DFT results

With transition-state theory on HSE06-D3(BJ)//r2SCAN+rVV10, we obtain for tetrakis(dimethylamido)hafnium adsorbed on a full inhibitor layer of (dimethylamino)trimethylsilane (bound by SiMe3(NMe2) + H* → SiC3H9* + C2H7N; 3.4 per nm²) on a-TiO2 slab with 4.1 surface OH per nm² (surface cell area 1.46 nm², p = 10 Pa) (remark: not checked against measurements; one patch of a glass that a learned potential made; with estimated vibrations) a log₁₀ of the equilibrium fractional surface coverage of the undissociated molecule at 250 °C, reactions excluded of -9.2.

With B2GP-PLYP-D3(BJ)//ωB97X-D3(BJ), we obtain for the gas-phase dissociative electron attachment e⁻ + GaMe → Ga + CH3⁻ (remark: not checked against measurements) a reaction threshold energy from thermochemistry at 0 K of 2.68 eV.

Calculations on gaseous IrMeCl⁻ (singlet, rearranged, anion of: chloro(methyl)iridium) with ωB97X-D3(BJ) (remark: a ground state's spin is unsure) yield a zero-point energy EZP of 0.865 eV, a lowest harmonic vibrational frequency of 59 cm⁻¹ and an ω_max (harmonic) of 3009 cm⁻¹.

With ωB97M-V//ωB97X-D3(BJ), we obtain for the gas-phase dissociation CFCl2Br⁺ (in loosely held pieces) → CFCl2 + Br⁺ (remark: not checked against measurements) a dissociation energy (T = 0 K) of 3.84 eV.

With r2SCAN meta-GGA, we obtain for a substitutional fluorine impurity (F_O) in amorphous In-Ga-Zn-O of composition In:Ga:Zn = 2:1:1 (O site, d(O–Ga) = 1.83, 1.84 Å and d(O–Zn) = 2.03 Å in the pristine structure, EF = E_CBM, chemical potentials from ½F2 and ½O2) (remark: a learned potential made the glass; not checked against measurements; one site in one model; includes a lasting rearrangement of the glass) an E_f (q = -1) of 0.78 eV.

Calculations on the CsCl-type NiAl(110) / about 10 Å of melt-quenched Ti3SiN4 / CsCl-type NiAl(110) junction (mean of 3 small samples, listed from the bottom up, close-packed rows parallel) with r2SCAN meta-GGA (remark: this method missed its lab check; a learned potential made the glass; it has moments that may be an artifact) yield a W_sep,rigid at the weakest cut of 2.78 J/m^2 and a relaxed W_sep, weakest rigid-cut plane of 2.01 J/m^2.

With r2SCAN + defect scattering theory, we obtain for Si incorporated on the Al sublattice (Si_{Al}) in Al3Ru2 in I4/mmm (Al 4e site) (remark: not checked against measurements) a Δρ0,avg/c in the dilute limit of 4.72 μΩ cm per at.%, a specific residual resistivity along the a axis (dilute limit) of 2.08 μΩ cm per at.% and a c-axis residual resistivity per atomic percent in the dilute limit of 10.0 μΩ cm per at.%.

Calculations on aluminum (110) surface, bare before adsorption, with 17.8 × 10¹⁴ Br atoms/cm² adsorbed (surface area of 0.90 nm² per cell) with r2SCAN+rVV10 (remark: a rebuilt layer, which a real surface needn't reach; from a provisional projection) yield an initial-state average ICOHP of the back bonds to Al left unbroken, for surface Al that gains 1 added Br neighbours of -1.92 eV and a mean ICOHP per intact Al–Al back bond in the modified surface, surface Al carrying 1 added Br of -2.19 eV.

With r2SCAN+rVV10//rev-vdW-DF2, we obtain for AlH2I adsorbed on Al/Ni-terminated NiAl(110) (remark: the same calculation in rev-vdW-DF2 missed its lab check) an adsorption energy ΔE_ads (exothermic negative) of -2.48 eV and a formation energy referenced to solid Al and gas-phase HI and H2 of -2.47 eV.

With ωB97X-D3(BJ), we obtain for the transition state of the gas-phase reaction HF + Si(OCH3)(OSiH3)3 → Si(OH)(OSiH3)3 + CH3F (singlet path; second reactant: a molecular model of a methoxy group; surface modeled: silica) a breaking H–F bond length of 1.27 Å, a MBO of the breaking H–F bond of 0.32, a breaking C–O bond length of 2.12 Å, a MBO of the breaking C–O bond of 0.34, a r(H–O) for the bond being formed of 1.08 Å and a H–O Mayer bond order (forming bond) of 0.65.

With HSE06 hybrid DFT, we obtain for interstitial Ga (Ga_{i}) in monoclinic gallium oxide (net spin moment: 1 μB for charge +2, 0 μB for charge +1) (remark: one charge is never the lowest (negative U); the host also self-traps holes; such barriers missed their lab check, and real ones can be far lower) an Eb,p (classical, CC diagram, q = +1 before capture) of 1.21 eV.

Calculations on the reaction Hf(NH2)Cl2* → HfCl2* + NH2* on Hf/N-terminated HfN(100) with rev-vdW-DF2 (remark: this method missed its lab check) yield an activation barrier relative to the adsorbed reactant of 0.93 eV.

With ωB97M-V//ωB97X-D3(BJ), we obtain for the gas-phase reaction HC3N⁻ → C2H⁻ + CN (parent molecule: cyanoacetylene) (remark: not checked against measurements) a dissociation energy (T = 0 K) of 3.89 eV.

With detailed balance with unit sticking on rev-vdW-DF2, we obtain for adsorbed SiCl3N(CH3)2 on Si-terminated NiSi2(111) (remark: this method missed its lab check on binding energies) a log10(k_des/s⁻¹) at 200 °C of 11.6, a log10(k_des/s⁻¹) at 300 °C of 12.6 and a log10(k_des/s⁻¹) at 400 °C of 13.2.

Calculations on an m-ZrO2 (001) slab in vacuum (P21/c, 6 cation layers) (biaxial strain ε = -1.5%, bare surfaces) with r2SCAN+rVV10 (remark: not checked against measurements) yield an average bond distance in metal layer 1 counting inward from the surface (mean of top and bottom) of 2.057 Å, an average bond distance in metal layer 2 counting inward from the surface (mean of top and bottom) of 2.116 Å and an average bond distance in metal layer 3 counting inward from the surface (mean of top and bottom) of 2.124 Å.

Calculations on a C atom (in a molecule with no bond to the surface; bonded to 2 H, O and C) of intact adsorbed SiMe3(OEt) on α-cristobalite SiO2(101) with 4.9 single silanols per nm² (coverage 0.61 per nm²) with PBEsol ΔSCF on r2SCAN+rVV10 geometries (remark: its lab check passed, but had no case like this) yield a binding energy Eb of the carbon 1s level with respect to the vacuum level of the surface without adsorbates (calibrated to one measured line) of 292.01 eV.

With GGA-PBEsol, we obtain for a single Cu adatom at a B step (with a triangular microfacet), with Ta in every second site of its edge, of Cu(111) (remark: the adatom is metastable, as it's lower once it enters or rearranges the surface; the added element's arrangement is assumed) an adatom energy at the step bottom relative to the terrace of -0.927 eV.

Calculations on S solute atom at a CSL interface of Cu(111) and Ti(0001) (substituting on the most open Cu site, one solute atom per 0.66 nm², matched at 4:3 surface cells, rotated by 30°, Ti strained by -0.6% and -0.6%) with r2SCAN meta-GGA (remark: not checked against measurements; an idealized interface, with no sites tried inside the Ti) yield an energy change on moving the solute from a substitutional site in bulk Cu to the segregation site of -1.26 eV.

With DFT-LDA, we obtain for GaN (wurtzite), Zr content 6.25% of cation sites, compensating cation vacancies 2.08% of cation sites (0 GPa, one Ga44Zr3N48 quasirandom supercell, spatially uniform +P to −P switching through P6_3/mmc) (remark: not checked against measurements) a ferroelectric switching barrier of 374.1 meV per formula unit, a reaction energy of polarization switching, E_final − E_initial, without dopant rearrangement of 2.2 meV per formula unit and a spontaneous polarisation along c, taken as half the switched charge of 130.2 μC cm⁻².

Calculations on the reaction Ru(tmm)(CO)3 → C7H5O3Ru* + H* (by C-H scission; Ru(tmm)(CO)3 = tricarbonyl(trimethylenemethane)ruthenium) at a full inhibitor layer of 3-hexyne (bound by hexyne → C6H9* + ½ H2; 3.3 per nm²) on clean Mo(110) (surface cell area 1.54 nm², p = 10 Pa) with transition-state theory on optB88-vdW//r2SCAN+rVV10 (remark: not checked against measurements; with estimated vibrations) yield a decadic logarithm of the rate coefficient in s⁻¹ for reaction out of the adsorbed state at 250 °C of -12.0.

With transition-state theory on rev-vdW-DF2//r2SCAN+rVV10 (no better than guessing on published processes), we obtain for the initial uptake of tetrakis(dimethylamido)hafnium after the inhibitor methoxytrimethylsilane (100 Pa; a full layer wherever it stays) on bare Ru(0001) vs. a-HfO2 (6.7 OH/nm²) (precursor pressure at the surface 10 Pa) (remark: this method missed its lab check on sticking probabilities; first steps on ideal surfaces, not a film's selectivity; one patch of a glass that a learned potential made; this approach missed its lab check on selectivity; uptake on HfO2 is rough; uptake on Ru(0001) is rough) a base-10 logarithm of the uptake rate on Ru(0001) relative to HfO2 at 150 °C of -14.9, a base-10 logarithm of the uptake rate on Ru(0001) relative to HfO2 at 250 °C of -14.1 and a base-10 logarithm of the uptake rate on Ru(0001) relative to HfO2 at 350 °C of -13.3.

Calculations on AlPt2 in Pnma with optB88-vdW//rev-vdW-DF2 yield a formation energy per atom of -0.87 eV atom⁻¹. Experiment gives AlPt2 (Pmma) a formation enthalpy of -264 kJ/mol (quoted from the de Boer 1988 and Pretorius 1991 compilations).

With PBEsol + Boltzmann transport with a constant mean free path, we obtain for Sn2Cu2Sr in C2/m (r2SCAN-optimized geometry with lattice parameters b < c < a) (remark: the same calculation in r2SCAN missed its lab check) an ordinary RH at 295 K (low-field limit, directional average, negative if electron-like) of 2.23 ×10⁻¹⁰ m³/C.

Calculations on substitutional lanthanum on an tantalum site in a-TaN (averaged over sites) with RPBE on r2SCAN geometries (remark: not checked against measurements; a learned potential made the glass; some hops differ from the host atom's; some hops don't start from their lowest state; sites were chosen for an easy hop of the host's atom) yield an E_bind to an adjacent Ta vacancy (> 0 for attraction) of 1.76 eV.

With ωB97M-V/SMD//B3LYP-D4, we obtain for Si–O bond cleavage in Si(OSiH3)3-OH (a cluster model of SiO2) by H2PO4⁻ in aqueous solution (1 M etchant, 3 more waters treated explicitly, associative channel) (remark: this method missed its lab check) a gas-phase electronic contribution to the activation free energy at 25 °C of -139.3 kJ mol⁻¹, a continuum solvation component of the Gibbs free energy barrier at 25 °C of 127.7 kJ mol⁻¹, a ΔZPE‡ at 25 °C of 1.0 kJ mol⁻¹, a thermal enthalpy component of the free energy barrier at 25 °C of -3.2 kJ mol⁻¹ and an entropic contribution (−TΔS‡) to the Gibbs free energy of activation at 25 °C of 65.9 kJ mol⁻¹.

With RPBE on r2SCAN+rVV10 geometries, we obtain for In single atom on pristine 1T-phase HfSe2 monolayer, free-standing (remark: not checked against measurements; may not be converged) a penetration barrier through the sheet from the landing site of 4.63 eV.

With r2SCAN on r2SCAN+rVV10 geometries, we obtain for a surface O atom (bonded to H and 3 Mg, and to Hf of the adsorbate; 0.2 Å above the adsorbate-free surface's top heavy atom; one of 2 alike) beside the adsorbed product of the step O-H* + HfCl4 → O-HfCl3* + HCl on hydroxylated (111)-oriented MgO slab with 13.1 bridged OH groups per nm² (adsorption density 1.09 nm⁻²) (remark: the product may have lower forms) a ground-state QTAIM charge of O of -1.43 e and a final-state partial charge on O from Bader analysis, including the charge of the core hole of -0.91 e.

With CCSD(T)//ωB97X-D3(BJ), we obtain for the gas-phase dissociation CoCl(OH) → CoCl + OH (remark: not checked against measurements; spin-contaminated) a ΔE_diss(0 K) of 4.41 eV.

Calculations on the aqueous cleavage of the Si-O bond of Si(OSi(OH)3)2F-OSi(OH)3 (a cluster model of SiO2) by HF2⁻ (3 further explicit waters, etchant at 1 mol/L, associative path) with ωB97M-V/C-PCM//B3LYP-D4 (remark: this method missed its lab check; the change with temperature is unreliable) yield a log₁₀(k_TST/s⁻¹) per bond (80 °C, [etchant] = 1 M) of 4.1.

With RPBE on rescaled r2SCAN geometries, we obtain for a substrate-free layer, 1.13 nm thick, parallel to the (110) plane of MoSi2 (molybdenum disilicide) in I4/mmm (5 monolayers, 300 K, transport along [1-1-1]) (remark: not checked against measurements) a ballistic conductance divided by width (Gb/W) of 4.80 G₀/nm, a ballistic conductance per unit area of 0.325 ×10¹⁵ S/m², a ratio of ballistic conductance per cross-sectional area to that of the bulk of 2.24 and a CRTA conductivity divided by the bulk value at identical τ of 1.45.

With r2SCAN meta-GGA, we obtain for Ni incorporated on the Ta sublattice (Ni_{Ta}) in TaSi2 (tantalum disilicide) in P6222 (remark: not checked against measurements) a ΔEf relative to the most stable Ni site (Ta-rich limit set by E_f = 0 for a native defect) of 3.92 eV, a ΔEf relative to the most stable Ni site (Si-rich limit set by E_f = 0 for a native defect) of 0.00 eV and a defect formation energy relative to the lowest-energy Ni site, with chemical potentials halfway between their extremes of 0.80 eV.

Calculations on the second intermediate in the aqueous cleavage of the Ge-O bond of Ge(OH)3-OGe(OH)3 (a cluster model of GeO2) by water (3 further explicit waters, in pure water, associative path; at this point: adduct) with B3LYP-D4/C-PCM yield a germanium–oxygen separation along the bond to the leaving group of 1.903 Å.